DFT results

## GaAl5P3As3 (Cm, monoclinic)
PET-OMat-S (machine-learned potential) results
Debye temperature from elastic constants: 427.3 K

## ZnGeN2 (R-3m, rhombohedral)
optB88-vdW results
Debye temperature from elastic constants: 634.6 K

## CsMnSb (P4/nmm, tetragonal)
PBEsol results
Debye temperature from elastic constants: 159.3 K

## wurtzite ZnSe (P63mc)
PET-OMat-S+D3(BJ) (machine-learned potential) results
Debye temperature from elastic constants: 266.9 K
lab value: ZnSe (F-43m): Debye temperature = 289 K (calorimetric, low-temperature heat capacity)